Simulation summary

compound, symmetry, system, theory, result, measured
cubic Y2O3, Ia-3, "+2.4% biaxial strain in the (001) plane, other dimensions held", DFT-r2SCAN, me* 0.53 m_e, -
rock-salt InSb, Fm-3m, +1.5% biaxial strain in the (001) plane, DFT-PBEsol, min. optical phonon freq. at Γ (imag. as negative) 89.68 1/cm, -
Sc3GaAlN5, I4mm, -0.75% biaxial strain in the (001) plane, MACE-MPA-0+D3(BJ) (machine-learned potential), mean atomic volume 10.4 Å3/atom, -
Na3As-type rubidium antimonide, -, ε_biax = -2.4% in the (0001) plane, CHGNet 0.3.0 (machine-learned potential), strain energy 3.000 meV/atom; average in-plane stress (tensile positive) -0.393 GPa, -
Sc2InGa3N6, Cm, -, DFT-r2SCAN, mean atomic volume 11.2 Å3/atom, -
famatinite-type Cu₃AsSe₄, -, +2% biaxial (001) strain at constant perpendicular cell length, RPBE, density of states within about 0.2 eV of the Fermi energy 0.382 states/eV per atom, -
cubic LiPd₂Sn, Fm3̄m, -, rev-vdW-DF2, density of states within about 0.2 eV of the Fermi energy 0.400 states/eV per atom; average Fermi velocity 8.678 10⁵ m/s; G_VRH 23.15 GPa; Hill Young's modulus EH 65.12 GPa; elastic constant C11 122.2 GPa; elastic constant C12 112.8 GPa, -
Sr2ZrSnO6, P4/m, +1% biaxial strain in the (001) plane, DFT-PBEsol, hole effective mass (harmonic mean over directions) 1.161 m_e; strain energy 2.311 meV/atom; average in-plane stress (tensile positive) 2.858 GPa, -
KTiHf2O6, Fm-3m, -, DFT-r2SCAN, density of states within about 0.2 eV of the Fermi energy 0.282 states/eV per atom; spin polarization near the Fermi level 92.36 %; maximum spin magnetic moment on a single atom 1.445 μ_B, -
tetragonal ordered Hf₀.₂₅Zr₀.₇₅O₂, I4̄2m, -, DFT-PBEsol, mean atomic volume 11.0 Å3/atom, -
Rb2Bi2Fe2O7, P-3m1, -, PBE+U, maximum spin magnetic moment on a single atom 4.180 μ_B, -
Ga3AlSbPAs2, Pm, +0.75% biaxial strain in the (001) plane, DFT-PBEsol, mean atomic volume 23.7 Å3/atom, -
wurtzite InP, P63mc, -, BLYP, incompressibility 48 GPa, InP (F-43m): bulk modulus = 71 GPa (from measured elastic constants)
w-BN, P63mc, -, PET-MAD-S 1.6 (machine-learned potential), G_VRH 376.0 GPa; Hill Young's modulus EH 839.3 GPa; elastic constant C11 913.6 GPa; elastic constant C12 126.6 GPa; elastic constant C13 44.53 GPa; elastic constant C33 1022 GPa, "BN (cubic (c-BN), F-43m): shear modulus = 405 GPa; BN (hexagonal, P63/mmc): Young's modulus = 35 GPa (ceramic, hot-pressed, perpendicular to pressing direction)"
VCoP2S6, C2, -, rVV10, enthalpy of formation -0.48 eV/atom, -
Ca2TiVO6, P4/mmm, -, DFT-r2SCAN, net magnetic moment μ 0.10 μB per atom, -